Relaxed structures from a DFT study of Pd on Si's site in Si (Fd-3m)

They can include metastable forms and reference structures, such as a clean host or a free molecule. Learned potentials proposed many of the starting structures, and made any amorphous part.

A periodic cell (PdSi53, charge +2), relaxed in r2SCAN:
54
Lattice="8.1665 -8.1665 0 8.1665 0 8.1665 0 -8.1665 8.1665" pbc="T T T"
Si 7.418 -6.063 2.084
Si 4.764 -3.403 2.085
Si 2.113 -0.736 2.082
Si 8.815 -10.22 3.407
Si 6.102 -7.515 3.409
Si 3.387 -4.779 3.404
Si 7.49 -8.836 4.766
Si 4.748 -6.106 4.782
Si 10.206 -6.131 4.768
Si 2.065 -3.41 4.777
Si 7.461 -3.396 4.776
Si 4.776 -0.7 4.778
Si 8.804 -12.944 6.125
Si 6.13 -10.21 6.105
Si 11.568 -10.203 6.136
Si 3.392 -7.535 6.128
Si 8.848 -7.485 6.125
Si 6.124 -4.769 6.138
Si 7.49 -11.547 7.476
Si 4.793 -8.848 7.474
Si 10.205 -8.841 7.48
Si 2.049 -6.125 7.476
Si 7.492 -6.127 7.481
Si 12.903 -6.122 7.474
Si 4.763 -3.402 7.477
Si 10.208 -3.423 7.477
Si 7.473 -0.686 7.465
Si 6.104 -12.909 8.793
Si 3.427 -10.227 8.794
Si 8.85 -10.202 8.84
Si 6.137 -7.488 8.841
Si 11.559 -7.483 8.842
Si 8.845 -4.766 8.841
Pd 8.841 -15.656 8.915
Si 11.57 -12.937 8.854
Si 14.29 -10.202 8.854
Si 10.211 -11.56 10.186
Si 7.495 -8.843 10.196
Si 12.916 -8.843 10.191
Si 4.785 -6.124 10.189
Si 10.201 -6.126 10.196
Si 7.488 -3.406 10.188
Si 11.593 -15.615 11.573
Si 8.886 -12.914 11.572
Si 14.288 -12.916 11.556
Si 6.141 -10.191 11.568
Si 11.577 -10.217 11.556
Si 8.848 -7.486 11.557
Si 12.932 -11.567 12.919
Si 10.213 -8.848 12.896
Si 7.486 -6.12 12.894
Si 14.3 -15.6 14.287
Si 11.568 -12.924 14.272
Si 8.894 -10.197 14.287

A periodic cell (PdSi127, charge +1, atomic moments summing to 0.5 μB), relaxed in r2SCAN:
128
Lattice="10.8887 -10.8887 0 10.8887 0 10.8887 0 -10.8887 10.8887" pbc="T T T"
Si 10.21 -8.868 2.019
Si 7.49 -6.129 2.047
Si 4.76 -3.397 2.047
Si 2.025 -0.673 2.018
Si 11.547 -12.922 3.377
Si 8.851 -10.229 3.38
Si 6.122 -7.489 3.395
Si 3.4 -4.766 3.395
Si 10.203 -6.13 4.748
Si 2.045 -3.399 4.75
Si 4.759 -0.683 4.748
Si 10.206 -11.569 4.763
Si 7.488 -8.844 4.751
Si 12.93 -8.848 4.763
Si 4.763 -6.125 4.76
Si 7.487 -3.401 4.76
Si 11.564 -15.65 6.119
Si 8.844 -12.932 6.121
Si 14.289 -12.928 6.111
Si 6.127 -10.212 6.119
Si 11.568 -10.209 6.121
Si 3.402 -7.486 6.124
Si 8.848 -7.488 6.111
Si 6.125 -4.763 6.115
Si 10.21 -14.288 7.48
Si 7.489 -11.567 7.479
Si 12.932 -11.571 7.476
Si 4.77 -8.837 7.483
Si 10.206 -8.845 7.476
Si 15.648 -8.848 7.48
Si 2.052 -6.121 7.485
Si 7.486 -6.124 7.474
Si 12.929 -6.129 7.481
Si 4.764 -3.402 7.474
Si 10.198 -3.4 7.49
Si 7.486 -0.689 7.488
Si 8.847 -15.647 8.839
Si 14.295 -15.648 8.845
Si 6.131 -12.93 8.839
Si 11.57 -12.927 8.84
Si 17.011 -12.934 8.846
Si 8.851 -10.207 8.84
Si 14.287 -10.209 8.841
Si 6.129 -7.482 8.845
Si 11.567 -7.489 8.841
Si 8.843 -4.766 8.846
Si 11.568 -18.376 8.861
Si 3.406 -10.207 8.858
Si 10.217 -16.996 10.202
Si 7.494 -14.283 10.203
Si 12.933 -14.285 10.199
Si 4.783 -11.56 10.201
Si 10.211 -11.566 10.2
Si 15.646 -11.572 10.199
Si 18.354 -8.853 10.203
Si 2.121 -8.774 10.229
Si 7.493 -8.843 10.199
Si 12.928 -8.849 10.2
Si 4.79 -6.099 10.198
Si 10.205 -6.13 10.199
Si 15.645 -6.132 10.204
Si 7.463 -3.424 10.2
Si 12.924 -3.421 10.204
Si 10.139 -0.744 10.254
Pd 11.576 -21.088 11.472
Si 8.857 -18.385 11.529
Si 6.125 -15.652 11.544
Si 3.393 -12.918 11.529
Si 14.341 -18.326 11.58
Si 17.014 -15.651 11.57
Si 11.575 -15.639 11.567
Si 19.687 -12.977 11.587
Si 8.853 -12.924 11.567
Si 14.289 -12.928 11.567
Si 6.139 -10.202 11.567
Si 11.569 -10.208 11.565
Si 17 -10.214 11.568
Si 8.85 -7.487 11.567
Si 14.285 -7.491 11.568
Si 11.563 -4.777 11.568
Si 12.941 -16.995 12.922
Si 10.212 -14.284 12.926
Si 15.65 -14.29 12.924
Si 7.494 -11.566 12.927
Si 12.929 -11.567 12.927
Si 18.351 -11.579 12.928
Si 4.784 -8.836 12.923
Si 10.21 -8.848 12.927
Si 15.646 -8.849 12.928
Si 7.488 -6.126 12.924
Si 12.928 -6.13 12.928
Si 10.198 -3.424 12.927
Si 14.28 -21.074 14.26
Si 11.592 -18.389 14.258
Si 17.024 -18.37 14.298
Si 19.73 -15.665 14.299
Si 8.851 -15.648 14.283
Si 14.296 -15.643 14.297
Si 6.129 -12.926 14.283
Si 11.57 -12.926 14.291
Si 16.999 -12.936 14.3
Si 8.852 -10.207 14.291
Si 14.287 -10.209 14.291
Si 11.568 -7.489 14.291
Si 15.654 -17.012 15.65
Si 12.93 -14.283 15.653
Si 18.372 -14.293 15.65
Si 10.21 -11.568 15.652
Si 15.644 -11.567 15.656
Si 7.494 -8.848 15.654
Si 12.931 -8.846 15.651
Si 10.209 -6.133 15.655
Si 17.012 -21.09 17.009
Si 14.293 -18.373 17.009
Si 19.739 -18.378 17.024
Si 11.577 -15.653 17.009
Si 17.013 -15.653 17.014
Si 8.849 -12.928 17.013
Si 14.287 -12.926 17.024
Si 11.57 -10.207 17.012
Si 18.375 -17.014 18.374
Si 15.652 -14.29 18.374
Si 12.925 -11.557 18.385
Si 10.218 -8.854 18.385
Si 17.006 -18.373 19.727
Si 14.293 -15.658 19.728
Si 19.742 -21.09 19.756
Si 11.578 -12.919 19.759

A periodic cell (PdSi127, charge -1, atomic moments summing to 0.5 μB), relaxed in r2SCAN with forces of up to 0.10 eV/Å left:
128
Lattice="10.8887 -10.8887 0 10.8887 0 10.8887 0 -10.8887 10.8887" pbc="T T T"
Si 10.256 -8.895 1.981
Si 7.494 -6.134 2.026
Si 4.765 -3.402 2.035
Si 2.029 -0.65 2.044
Si 11.587 -12.92 3.391
Si 8.875 -10.211 3.37
Si 6.135 -7.489 3.393
Si 3.404 -4.76 3.4
Si 7.503 -8.855 4.746
Si 10.22 -6.142 4.746
Si 10.214 -11.572 4.753
Si 12.934 -8.851 4.754
Si 4.769 -6.128 4.755
Si 2.037 -3.398 4.757
Si 7.49 -3.409 4.755
Si 4.764 -0.675 4.761
Si 11.573 -15.646 6.117
Si 8.85 -12.924 6.122
Si 14.291 -12.929 6.117
Si 6.131 -10.206 6.116
Si 11.57 -10.208 6.12
Si 3.407 -7.483 6.125
Si 8.854 -7.491 6.112
Si 6.126 -4.765 6.119
Si 10.208 -14.291 7.484
Si 7.484 -11.568 7.487
Si 12.93 -11.569 7.483
Si 4.766 -8.85 7.484
Si 10.211 -8.848 7.484
Si 15.651 -8.846 7.485
Si 2.035 -6.118 7.473
Si 7.492 -6.129 7.475
Si 12.928 -6.12 7.487
Si 4.762 -3.401 7.48
Si 10.213 -3.402 7.484
Si 7.474 -0.674 7.469
Si 11.587 -18.375 8.847
Si 14.292 -15.657 8.838
Si 11.573 -12.933 8.846
Si 17.016 -12.93 8.837
Si 8.846 -10.205 8.847
Si 14.293 -10.211 8.847
Si 6.127 -7.484 8.838
Si 11.567 -7.482 8.847
Si 8.847 -4.762 8.838
Si 8.851 -15.653 8.852
Si 6.117 -12.919 8.856
Si 3.384 -10.192 8.866
Si 10.213 -17.023 10.205
Si 7.483 -14.289 10.208
Si 12.935 -14.296 10.206
Si 4.747 -11.562 10.218
Si 10.21 -11.569 10.206
Si 15.655 -11.574 10.206
Si 18.381 -8.851 10.205
Si 2.041 -8.816 10.221
Si 7.485 -8.843 10.207
Si 12.93 -8.847 10.206
Si 4.773 -6.119 10.203
Si 10.206 -6.12 10.208
Si 15.649 -6.119 10.208
Si 7.48 -3.41 10.203
Si 12.922 -3.379 10.219
Si 10.164 -0.672 10.207
Pd 11.59 -21.127 11.511
Si 8.868 -18.397 11.573
Si 14.3 -18.368 11.557
Si 6.128 -15.654 11.571
Si 11.573 -15.659 11.566
Si 17.013 -15.65 11.568
Si 3.391 -12.914 11.595
Si 8.849 -12.93 11.569
Si 14.294 -12.934 11.569
Si 19.728 -12.934 11.554
Si 6.122 -10.204 11.568
Si 11.569 -10.208 11.57
Si 17.016 -10.21 11.566
Si 8.845 -7.482 11.57
Si 14.29 -7.485 11.569
Si 11.566 -4.756 11.568
Si 12.937 -17.018 12.928
Si 10.213 -14.295 12.927
Si 15.654 -14.293 12.936
Si 7.486 -11.567 12.929
Si 12.932 -11.571 12.931
Si 18.377 -11.575 12.926
Si 4.758 -8.846 12.93
Si 10.207 -8.844 12.932
Si 15.653 -8.85 12.928
Si 7.485 -6.12 12.934
Si 12.928 -6.121 12.929
Si 10.209 -3.388 12.928
Si 14.293 -21.11 14.287
Si 11.571 -18.403 14.259
Si 17.013 -18.375 14.29
Si 8.852 -15.665 14.282
Si 14.289 -15.653 14.294
Si 19.739 -15.645 14.289
Si 6.124 -12.93 14.289
Si 11.57 -12.931 14.293
Si 17.014 -12.927 14.293
Si 8.847 -10.207 14.293
Si 14.292 -10.208 14.293
Si 11.57 -7.483 14.294
Si 15.653 -17.013 15.656
Si 12.933 -14.29 15.659
Si 18.374 -14.291 15.657
Si 10.208 -11.57 15.656
Si 15.65 -11.571 15.658
Si 7.486 -8.844 15.655
Si 12.931 -8.846 15.656
Si 10.206 -6.121 15.655
Si 17.008 -21.097 17.005
Si 14.286 -18.375 17.011
Si 19.741 -18.377 17.02
Si 11.565 -15.656 17.004
Si 17.012 -15.65 17.02
Si 8.844 -12.934 17.012
Si 14.284 -12.923 17.027
Si 11.568 -10.206 17.018
Si 18.376 -17.014 18.381
Si 15.65 -14.287 18.384
Si 12.922 -11.561 18.393
Si 10.21 -8.85 18.387
Si 19.725 -21.112 19.726
Si 17.013 -18.376 19.741
Si 14.28 -15.639 19.745
Si 11.549 -12.907 19.755

A periodic cell (PdSi127, charge +2), relaxed in r2SCAN:
128
Lattice="10.8887 -10.8887 0 10.8887 0 10.8887 0 -10.8887 10.8887" pbc="T T T"
Si 10.179 -8.818 2.071
Si 7.483 -6.121 2.057
Si 4.77 -3.407 2.058
Si 2.074 -0.711 2.073
Si 11.545 -12.936 3.408
Si 8.841 -10.229 3.408
Si 6.118 -7.489 3.397
Si 3.399 -4.771 3.396
Si 10.21 -11.566 4.775
Si 7.479 -8.829 4.77
Si 12.929 -8.847 4.774
Si 4.766 -6.124 4.767
Si 10.193 -6.117 4.769
Si 2.061 -3.41 4.77
Si 7.487 -3.404 4.767
Si 4.773 -0.699 4.77
Si 11.555 -15.653 6.125
Si 8.843 -12.933 6.123
Si 14.286 -12.924 6.132
Si 6.124 -10.219 6.125
Si 11.57 -10.207 6.128
Si 3.397 -7.492 6.118
Si 8.854 -7.49 6.13
Si 6.125 -4.764 6.126
Si 10.208 -14.287 7.485
Si 7.489 -11.569 7.485
Si 12.927 -11.564 7.492
Si 4.766 -8.832 7.483
Si 10.213 -8.85 7.491
Si 15.65 -8.845 7.485
Si 2.058 -6.123 7.484
Si 7.487 -6.124 7.485
Si 12.932 -6.126 7.484
Si 4.765 -3.404 7.485
Si 10.194 -3.405 7.483
Si 7.484 -0.696 7.483
Si 11.543 -18.372 8.846
Si 8.841 -15.647 8.838
Si 6.129 -12.935 8.838
Si 11.566 -12.928 8.846
Si 3.405 -10.232 8.845
Si 8.849 -10.21 8.845
Si 14.29 -10.203 8.845
Si 11.574 -7.486 8.845
Si 14.284 -15.644 8.853
Si 17.006 -12.922 8.852
Si 6.133 -7.492 8.851
Si 8.855 -4.77 8.852
Si 10.205 -16.998 10.207
Si 7.487 -14.29 10.206
Si 12.924 -14.283 10.212
Si 4.778 -11.571 10.207
Si 10.21 -11.567 10.208
Si 15.645 -11.562 10.211
Si 7.494 -8.852 10.211
Si 2.06 -8.83 10.191
Si 12.929 -8.848 10.208
Si 18.361 -8.842 10.206
Si 4.768 -6.121 10.191
Si 10.216 -6.132 10.211
Si 15.652 -6.125 10.206
Si 7.482 -3.407 10.191
Si 12.934 -3.414 10.206
Si 10.188 -0.7 10.189
Si 8.845 -18.371 11.544
Si 3.408 -12.933 11.545
Pd 11.57 -21.101 11.583
Si 14.295 -18.37 11.594
Si 6.126 -15.652 11.556
Si 17.014 -15.652 11.583
Si 11.566 -15.647 11.568
Si 8.848 -12.93 11.563
Si 14.29 -12.927 11.569
Si 19.731 -12.934 11.595
Si 6.132 -10.211 11.568
Si 11.57 -10.207 11.567
Si 17.009 -10.203 11.567
Si 8.85 -7.487 11.569
Si 14.291 -7.485 11.563
Si 11.574 -4.768 11.566
Si 12.928 -17 12.93
Si 10.21 -14.283 12.927
Si 15.649 -14.287 12.931
Si 7.496 -11.567 12.926
Si 12.93 -11.567 12.928
Si 18.362 -11.565 12.929
Si 4.779 -8.849 12.928
Si 10.21 -8.848 12.927
Si 15.645 -8.848 12.926
Si 7.491 -6.128 12.93
Si 12.929 -6.132 12.926
Si 10.213 -3.416 12.928
Si 14.299 -21.072 14.297
Si 11.591 -18.368 14.295
Si 17.016 -18.37 14.293
Si 19.733 -15.653 14.292
Si 8.852 -15.645 14.285
Si 14.295 -15.649 14.293
Si 6.135 -12.927 14.285
Si 11.572 -12.929 14.289
Si 17.012 -12.932 14.292
Si 8.849 -10.205 14.289
Si 14.291 -10.21 14.289
Si 11.568 -7.487 14.288
Si 15.654 -17.012 15.649
Si 12.931 -14.29 15.65
Si 18.375 -14.291 15.649
Si 10.213 -11.565 15.644
Si 15.652 -11.569 15.649
Si 12.927 -8.851 15.645
Si 7.489 -8.846 15.648
Si 10.209 -6.126 15.647
Si 17.015 -21.082 17.013
Si 14.296 -18.369 17.011
Si 19.732 -18.369 17.007
Si 11.581 -15.651 17.014
Si 17.014 -15.651 17.009
Si 8.855 -12.923 17.008
Si 14.295 -12.933 17.008
Si 11.569 -10.208 17.009
Si 18.374 -17.012 18.37
Si 15.653 -14.291 18.37
Si 12.931 -11.57 18.363
Si 10.208 -8.845 18.361
Si 19.733 -21.069 19.733
Si 17.009 -18.367 19.726
Si 14.297 -15.655 19.727
Si 11.592 -12.931 19.733

A periodic cell (PdSi127, charge +1, atomic moments summing to 0.5 μB), relaxed in r2SCAN:
128
Lattice="10.8887 -10.8887 0 10.8887 0 10.8887 0 -10.8887 10.8887" pbc="T T T"
Si 7.483 -6.122 2.042
Si 4.758 -3.398 2.038
Si 2.033 -0.675 2.032
Si 10.196 -8.831 2.063
Si 11.549 -12.923 3.39
Si 8.849 -10.226 3.4
Si 6.123 -7.486 3.396
Si 3.398 -4.761 3.394
Si 10.207 -11.571 4.772
Si 7.485 -8.84 4.759
Si 12.933 -8.846 4.773
Si 4.761 -6.121 4.758
Si 10.203 -6.124 4.759
Si 2.045 -3.397 4.754
Si 7.48 -3.4 4.756
Si 4.757 -0.682 4.754
Si 11.562 -15.649 6.117
Si 8.845 -12.935 6.128
Si 14.288 -12.927 6.117
Si 6.126 -10.214 6.12
Si 11.569 -10.208 6.128
Si 3.4 -7.487 6.12
Si 8.847 -7.486 6.121
Si 6.122 -4.762 6.117
Si 10.211 -14.291 7.486
Si 7.488 -11.567 7.485
Si 12.932 -11.57 7.484
Si 15.654 -8.851 7.488
Si 4.766 -8.84 7.479
Si 10.206 -8.846 7.484
Si 2.049 -6.118 7.478
Si 7.481 -6.122 7.48
Si 12.928 -6.127 7.486
Si 4.763 -3.401 7.477
Si 10.203 -3.405 7.48
Si 7.482 -0.687 7.479
Si 11.558 -18.377 8.844
Si 8.848 -15.653 8.844
Si 14.29 -15.649 8.843
Si 6.129 -12.934 8.842
Si 11.57 -12.929 8.844
Si 17.011 -12.929 8.842
Si 3.403 -10.223 8.844
Si 8.848 -10.208 8.845
Si 14.29 -10.209 8.845
Si 6.125 -7.488 8.845
Si 11.568 -7.488 8.845
Si 8.848 -4.766 8.843
Si 10.217 -17.005 10.207
Si 7.492 -14.289 10.206
Si 12.934 -14.287 10.204
Si 4.776 -11.566 10.203
Si 10.21 -11.568 10.204
Si 15.649 -11.572 10.204
Si 18.37 -8.857 10.209
Si 2.072 -8.826 10.189
Si 7.49 -8.845 10.204
Si 12.929 -8.849 10.205
Si 4.768 -6.118 10.194
Si 10.206 -6.129 10.203
Si 15.652 -6.133 10.207
Si 7.481 -3.406 10.194
Si 12.928 -3.416 10.204
Si 10.188 -0.716 10.186
Pd 11.549 -21.08 11.547
Si 8.85 -18.376 11.548
Si 3.393 -12.92 11.542
Si 14.298 -18.371 11.58
Si 17.015 -15.652 11.573
Si 6.123 -15.649 11.555
Si 11.573 -15.644 11.566
Si 8.85 -12.926 11.566
Si 14.291 -12.929 11.567
Si 19.733 -12.938 11.581
Si 6.132 -10.204 11.565
Si 11.568 -10.208 11.567
Si 17.006 -10.212 11.567
Si 8.848 -7.486 11.567
Si 14.289 -7.489 11.567
Si 11.566 -4.772 11.566
Si 12.933 -17.003 12.925
Si 10.21 -14.287 12.927
Si 15.654 -14.289 12.925
Si 7.489 -11.566 12.926
Si 12.931 -11.568 12.926
Si 18.368 -11.569 12.924
Si 4.776 -8.843 12.926
Si 10.209 -8.847 12.927
Si 15.65 -8.848 12.927
Si 7.487 -6.125 12.925
Si 12.929 -6.128 12.927
Si 10.206 -3.414 12.927
Si 14.283 -21.075 14.276
Si 11.59 -18.374 14.289
Si 17.019 -18.37 14.292
Si 14.299 -15.65 14.29
Si 19.732 -15.657 14.291
Si 8.849 -15.65 14.284
Si 6.12 -12.923 14.28
Si 11.571 -12.928 14.287
Si 17.015 -12.935 14.289
Si 8.848 -10.206 14.288
Si 14.291 -10.209 14.287
Si 11.568 -7.486 14.288
Si 12.932 -14.291 15.645
Si 10.208 -11.569 15.646
Si 15.655 -11.569 15.645
Si 7.488 -8.846 15.648
Si 12.932 -8.846 15.645
Si 10.209 -6.126 15.648
Si 15.654 -17.014 15.652
Si 18.377 -14.292 15.651
Si 17.012 -21.089 17.005
Si 14.299 -18.372 17.018
Si 19.735 -18.373 17.008
Si 11.576 -15.652 17.008
Si 17.017 -15.654 17.012
Si 8.848 -12.928 17.008
Si 14.298 -12.934 17.005
Si 11.571 -10.208 17.002
Si 18.378 -17.016 18.373
Si 15.654 -14.293 18.372
Si 12.933 -11.569 18.358
Si 10.212 -8.848 18.361
Si 19.742 -21.084 19.731
Si 17.018 -18.376 19.733
Si 14.297 -15.657 19.731
Si 11.588 -12.931 19.73

A periodic cell (PdSi53, charge +2), relaxed in HSE06:
54
Lattice="8.1665 -8.1665 0 8.1665 0 8.1665 0 -8.1665 8.1665" pbc="T T T"
Si 7.415 -6.054 2.095
Si 4.763 -3.403 2.082
Si 2.116 -0.746 2.094
Si 8.809 -10.227 3.41
Si 6.102 -7.52 3.414
Si 3.386 -4.779 3.404
Si 7.493 -8.839 4.768
Si 4.749 -6.105 4.78
Si 10.205 -6.129 4.77
Si 2.064 -3.413 4.779
Si 7.461 -3.393 4.777
Si 4.777 -0.703 4.777
Si 8.794 -12.942 6.128
Si 6.122 -10.208 6.104
Si 11.568 -10.205 6.14
Si 3.392 -7.539 6.127
Si 8.847 -7.484 6.128
Si 6.125 -4.768 6.14
Si 7.49 -11.536 7.474
Si 4.797 -8.842 7.477
Si 10.204 -8.842 7.479
Si 2.053 -6.117 7.463
Si 7.492 -6.126 7.479
Si 12.901 -6.126 7.478
Si 4.763 -3.403 7.477
Si 10.207 -3.433 7.477
Si 7.469 -0.694 7.453
Si 6.108 -12.908 8.785
Si 3.423 -10.226 8.786
Si 8.854 -10.201 8.845
Si 6.137 -7.481 8.846
Si 11.559 -7.489 8.845
Si 8.843 -4.77 8.846
Pd 8.842 -15.657 8.913
Si 11.566 -12.935 8.853
Si 14.292 -10.205 8.853
Si 10.216 -11.555 10.188
Si 7.494 -8.843 10.192
Si 12.921 -8.846 10.188
Si 4.779 -6.119 10.187
Si 10.204 -6.127 10.193
Si 7.483 -3.41 10.187
Si 11.594 -15.611 11.578
Si 8.891 -12.908 11.575
Si 14.286 -12.921 11.558
Si 6.142 -10.192 11.566
Si 11.58 -10.212 11.559
Si 8.848 -7.485 11.552
Si 12.932 -11.568 12.914
Si 10.21 -8.845 12.89
Si 7.488 -6.122 12.891
Si 14.3 -15.595 14.288
Si 11.574 -12.927 14.273
Si 8.904 -10.199 14.289

A periodic cell (PdSi53, charge +1, net moment 1 μB), relaxed in HSE06 with forces of up to 0.11 eV/Å left:
54
Lattice="8.1665 -8.1665 0 8.1665 0 8.1665 0 -8.1665 8.1665" pbc="T T T"
Si 7.466 -6.12 2.029
Si 2.041 -0.687 2.027
Si 4.761 -3.397 2.061
Si 8.825 -10.206 3.385
Si 6.115 -7.497 3.386
Si 3.394 -4.766 3.399
Si 7.485 -8.837 4.75
Si 4.764 -6.108 4.76
Si 10.203 -6.124 4.751
Si 2.054 -3.395 4.76
Si 7.468 -3.397 4.763
Si 4.76 -0.689 4.761
Si 8.843 -12.923 6.14
Si 6.128 -10.198 6.111
Si 11.564 -10.2 6.129
Si 3.406 -7.48 6.139
Si 8.844 -7.481 6.114
Si 6.125 -4.763 6.128
Si 7.493 -11.542 7.476
Si 4.786 -8.832 7.475
Si 10.201 -8.836 7.476
Si 7.489 -6.124 7.476
Si 12.902 -6.125 7.477
Si 2.117 -6.049 7.513
Si 4.763 -3.397 7.471
Si 10.2 -3.421 7.478
Si 7.412 -0.74 7.536
Pd 8.848 -15.641 8.77
Si 6.117 -12.919 8.794
Si 3.407 -10.206 8.793
Si 8.85 -10.193 8.849
Si 6.135 -7.477 8.85
Si 11.555 -7.485 8.849
Si 11.605 -12.888 8.863
Si 14.248 -10.24 8.87
Si 8.839 -4.768 8.85
Si 10.216 -11.544 10.202
Si 7.494 -8.834 10.205
Si 12.906 -8.849 10.206
Si 4.783 -6.109 10.202
Si 10.199 -6.126 10.206
Si 7.475 -3.417 10.205
Si 11.569 -15.627 11.546
Si 8.867 -12.926 11.545
Si 14.296 -12.931 11.592
Si 6.131 -10.194 11.564
Si 11.559 -10.198 11.591
Si 8.846 -7.48 11.581
Si 12.928 -11.563 12.93
Si 10.202 -8.83 12.947
Si 7.494 -6.126 12.948
Si 14.289 -15.638 14.31
Si 11.561 -12.929 14.275
Si 8.857 -10.198 14.312

A periodic cell (PdSi53), relaxed in HSE06:
54
Lattice="8.1665 -8.1665 0 8.1665 0 8.1665 0 -8.1665 8.1665" pbc="T T T"
Si 7.541 -6.205 1.945
Si 1.975 -0.611 1.944
Si 4.765 -3.401 2.027
Si 8.844 -10.181 3.348
Si 6.144 -7.49 3.353
Si 3.405 -4.759 3.397
Si 7.487 -8.846 4.731
Si 4.783 -6.125 4.732
Si 10.208 -6.125 4.736
Si 2.038 -3.386 4.736
Si 7.49 -3.41 4.745
Si 4.751 -0.678 4.742
Si 6.139 -10.197 6.121
Si 11.56 -10.201 6.11
Si 8.845 -7.487 6.103
Si 6.133 -4.772 6.109
Si 8.908 -12.934 6.168
Si 3.413 -7.423 6.16
Si 4.76 -3.407 7.442
Si 7.515 -11.555 7.467
Si 4.784 -8.819 7.465
Si 10.202 -8.841 7.47
Si 7.494 -6.128 7.471
Si 12.911 -6.144 7.472
Si 10.188 -3.417 7.474
Si 2.188 -6 7.603
Si 7.34 -0.805 7.641
Pd 8.847 -15.65 8.577
Si 6.146 -12.949 8.785
Si 3.388 -10.183 8.785
Si 11.66 -12.841 8.893
Si 14.186 -10.31 8.903
Si 8.852 -10.194 8.857
Si 6.142 -7.481 8.857
Si 11.554 -7.492 8.858
Si 8.841 -4.776 8.859
Si 10.223 -11.539 10.219
Si 12.895 -8.862 10.224
Si 7.5 -8.834 10.222
Si 4.799 -6.109 10.218
Si 10.199 -6.133 10.221
Si 7.471 -3.433 10.223
Si 11.547 -15.643 11.517
Si 8.854 -12.96 11.513
Si 14.313 -12.953 11.631
Si 6.125 -10.208 11.564
Si 11.544 -10.189 11.631
Si 8.849 -7.484 11.616
Si 12.932 -11.567 12.945
Si 10.196 -8.822 13.005
Si 7.508 -6.14 13.005
Si 14.294 -15.697 14.339
Si 11.558 -12.938 14.286
Si 8.804 -10.192 14.347

A periodic cell (PdSi53, charge -1, net moment 1 μB), relaxed in HSE06:
54
Lattice="8.1665 -8.1665 0 8.1665 0 8.1665 0 -8.1665 8.1665" pbc="T T T"
Si 7.584 -6.253 2.016
Si 4.765 -3.402 2.011
Si 1.932 -0.562 2.015
Si 8.844 -10.18 3.38
Si 6.14 -7.493 3.386
Si 3.409 -4.756 3.394
Si 4.781 -6.123 4.736
Si 2.04 -3.387 4.736
Si 7.488 -3.414 4.741
Si 4.751 -0.68 4.739
Si 7.479 -8.853 4.764
Si 10.216 -6.117 4.766
Si 8.907 -12.926 6.136
Si 6.125 -10.212 6.141
Si 11.57 -10.211 6.118
Si 8.847 -7.487 6.125
Si 3.417 -7.428 6.13
Si 6.123 -4.761 6.119
Si 7.511 -11.578 7.474
Si 4.762 -8.823 7.471
Si 10.21 -8.849 7.481
Si 7.486 -6.121 7.48
Si 12.931 -6.144 7.475
Si 2.139 -6.047 7.525
Si 4.763 -3.402 7.476
Si 10.188 -3.394 7.478
Si 7.393 -0.751 7.552
Pd 8.851 -15.646 8.646
Si 6.182 -12.989 8.823
Si 11.616 -12.888 8.844
Si 3.348 -10.146 8.823
Si 14.241 -10.254 8.852
Si 8.854 -10.211 8.857
Si 6.126 -7.479 8.857
Si 11.567 -7.492 8.858
Si 8.84 -4.761 8.858
Si 10.225 -11.569 10.209
Si 12.922 -8.863 10.214
Si 7.492 -8.842 10.209
Si 4.772 -6.106 10.211
Si 10.204 -6.126 10.21
Si 7.472 -3.403 10.213
Si 11.55 -15.642 11.55
Si 8.854 -12.96 11.543
Si 14.309 -12.944 11.604
Si 6.12 -10.214 11.56
Si 11.55 -10.196 11.604
Si 8.848 -7.486 11.592
Si 12.932 -11.568 12.935
Si 10.2 -8.83 12.977
Si 7.503 -6.134 12.977
Si 14.285 -15.697 14.302
Si 11.57 -12.925 14.307
Si 8.8 -10.203 14.31

A periodic cell (PdSi53, charge -2), relaxed in HSE06:
54
Lattice="8.1665 -8.1665 0 8.1665 0 8.1665 0 -8.1665 8.1665" pbc="T T T"
Si 4.762 -3.404 1.994
Si 7.639 -6.294 2.097
Si 1.894 -0.505 2.097
Si 8.848 -10.178 3.41
Si 6.143 -7.49 3.421
Si 3.409 -4.753 3.394
Si 4.769 -6.126 4.741
Si 2.037 -3.392 4.743
Si 7.488 -3.414 4.737
Si 4.753 -0.681 4.738
Si 7.474 -8.861 4.794
Si 10.229 -6.105 4.8
Si 8.906 -12.94 6.11
Si 11.581 -10.222 6.125
Si 8.847 -7.482 6.144
Si 3.401 -7.432 6.105
Si 6.112 -4.754 6.122
Si 6.115 -10.223 6.168
Si 7.511 -11.608 7.478
Si 10.217 -8.855 7.486
Si 4.732 -8.824 7.475
Si 2.062 -6.123 7.479
Si 7.478 -6.111 7.49
Si 12.965 -6.147 7.473
Si 4.764 -3.405 7.508
Si 10.185 -3.36 7.477
Si 7.46 -0.686 7.469
Pd 8.842 -15.656 8.73
Si 11.563 -12.942 8.793
Si 14.297 -10.193 8.791
Si 6.221 -13.031 8.864
Si 8.853 -10.226 8.853
Si 3.307 -10.106 8.866
Si 6.111 -7.482 8.853
Si 11.586 -7.491 8.851
Si 8.844 -4.742 8.855
Si 10.222 -11.6 10.198
Si 12.959 -8.857 10.2
Si 7.487 -8.849 10.198
Si 4.743 -6.107 10.199
Si 10.211 -6.123 10.196
Si 7.475 -3.364 10.195
Si 11.556 -15.639 11.586
Si 8.854 -12.959 11.58
Si 14.301 -12.927 11.566
Si 6.115 -10.219 11.556
Si 11.565 -10.205 11.565
Si 8.848 -7.485 11.57
Si 12.934 -11.565 12.929
Si 10.207 -8.845 12.938
Si 7.489 -6.125 12.939
Si 14.288 -15.706 14.263
Si 11.586 -12.909 14.336
Si 8.789 -10.203 14.269
